Crystal & Space group & Case & Functional & Atomic volume [A^3/atom] & experiment \\
\hline
intermetallic Ba2Bi3 & Immm & nonmagnetic calculation & r2SCAN & 39.4 & Ba2Bi3 (Immm): volume = 38.43 Å³/atom (293 K, diffraction) \\